Compound, Space group, System, experiment, Theory, Remark, Result
GeSi₁₁, "Cm, #8", -, -, GFN1-xTB (tight binding), -, polycrystalline longitudinal sound velocity 7.686 km s⁻¹; transverse acoustic velocity vT in polycrystalline form 4.281 km s⁻¹; Debye temperature (elastic) 504.9 K
demicheleite-(Br) (BiSBr), -, -, -, r²SCAN+D3(BJ), -, electron band mass 0.42 m₀
ordered Sc₀.₈₇₅Al₀.₁₂₅N, "Cm, #8", on the lattice of In7AlN8, -, r²SCAN, -, theoretical direct band gap 3.297 eV
Cu₂O, "Pn3̄m, #224", -, band gap 2.17 eV (cuprite), r²SCAN, -, theoretical E_gap 0.77 eV
LaCuOSe, "P4/nmm, #129", "-2.4% biaxial strain in the (001) plane, other dimensions held", -, PBEsol, -, ⟨dNN⟩ 2.392 Å; d_min(Cu–first shell) 2.455 Å; d_max from Cu to its first coordination shell 2.455 Å
Nb₃AsP₂, "Cm, #8", Cm order with 25% unlike pairs, -, PBE, doubtful: it includes the strain energy of another functional's geometry, formation enthalpy -0.91 eV/atom
ordered Si₀.₅Ge₀.₅, "P3̄m1, #164", -1.5% uniaxial strain along [0001], -, B3LYP, -, theoretical direct band gap 1.667 eV
Ti₃Pt₃Ge₂Si, "C222₁, #20", -, -, PET-MAD-S 1.6+D3(BJ) (machine-learned potential), -, formation enthalpy -0.99 eV/atom
tetragonal BaTiO₃, -, -, "smallest direct gap 3.05 eV (tetragonal, single crystal, 298 K, from k^2 extrapolation, optical absorption edge)", GW (G0W0 from PBE), -, theoretical direct band gap 3.665 eV
BaZrSi₂O₇, "Imma, #74", -, -, HSE06@PBE, -, theoretical E_gap 4.09 eV
Zn2HgS2Se, P3m1, -, -, HSE03, -, theoretical E_gap 0.86 eV
LaAlO3, Imma, +2.25% shear strain between [100] and [010], -, AM05, -, total energy per atom referenced to zero strain 2.022 meV atom⁻¹; shear stress 2.938 GPa
AlB3N4, P-6m2, -, -, rev-vdW-DF2, -, length of lattice vector a 2.710 Å; c lattice constant 13.49 Å; D_calc 2.234 g/cm^3; ⟨dNN⟩ 1.565 Å
GaB₆P₇, "R3m, #160", -, -, MACE-MPA-0 (machine-learned potential), -, G_VRH 72.22 GPa; polycrystalline Young's modulus (Hill) 182.9 GPa; elastic stiffness constant C11 235.0 GPa; elastic stiffness constant C12 67.43 GPa; elastic stiffness constant C13 73.07 GPa; elastic stiffness constant C33 283.7 GPa
Eu₅Au₂Sb, "I4/mcm, #140", -, -, PBE+U, -, length of lattice vector a 8.386 Å; c lattice constant 14.89 Å
NaAsSe2, R-3m, -, "NaAsSe2 (gamma, monoclinic Pc): band gap 1.87 eV (powder, 300 K, diffuse reflectance)", PBEsol+D3(BJ), -, theoretical direct band gap 1.274 eV